Computed values

| Formula | Space group | experiment | Method | Result |
|---|---|---|---|---|
| karrooite (magnesium dititanate) | - | volume = 11.37 Å³/atom (diffraction) | r2SCAN+D3 | atomic volume 11.2 Å³ per atom |
| C15 HfV2 | Fd-3m | a = 7.4 Å (C15 Laves, 298 K) | BEEF-vdW | a-axis length 7.326 Å |